Formula  Symmetry  System  Method  Remark  Computed E$_{g}$ (direct) [eV]  measured
Zn$_{2}$GeSiN$_{4}$  Pc  uniaxial strain ε = +1% along [001]  PBE  -  2.739  -
TlGaSe$_{2}$  I4/mcm  -  LDA  doubtful: the gap is so narrow that the bands may be crossed or inverted  0.035  -
Ga5AlP4As2  Cm  -4.5% biaxial strain in the (100) plane  GW (G₀W₀@PBE)  -  2.035  -
Zn$_{6}$S$_{5}$Se  P3m1  -  HSE06@PBE  -  2.517  -
YSc$_{2}$N$_{3}$  Immm  uniaxial strain ε = +1% along [100]  HSEsol  -  1.450  -
Nb$_{2}$O$_{5}$  Pmmn  uniaxial strain ε = +1% along [001]  HSE06@PBE  -  4.967  unstrained Nb2O5 (orthorhombic, Pbam): band gap 3.5 eV
Cu2AlGaO4  P-3m1  -  HSEsol  -  3.976  -
Al3GaO6  R-3  -2% biaxial strain in the (0001) plane  HSE06@PBE  -  7.070  Al3GaO6 (alloy, R-3c): band gap 7.88 eV (film, XPS energy-loss onset)